Comparing methods with experiment: volume

NaBaFe2F9 (P21/c): calculated: r2SCAN+U 13.42 Å³/atom | experiment: 13.41 Å³/atom (diffraction); 13.61 Å³/atom (diffraction)
Co2C (Pnnm): calculated: HSE06 hybrid DFT 8.646 Å³/atom; r2SCAN meta-GGA 8.917 Å³/atom; PET-OMat-S (machine-learned potential) 9.131 Å³/atom | experiment: 9.38 Å³/atom (diffraction)
K5Tl(CO3)Se3 (P-1): calculated: r2SCAN meta-GGA 24.1 Å³/atom | experiment: 23.50 Å³/atom (100 K, diffraction)
(VO)2(SeO3)2·5H2O (C2/c): calculated: r2SCAN+U+rVV10 9.97 Å³/atom | experiment: 10.34 Å³/atom (120 K, diffraction)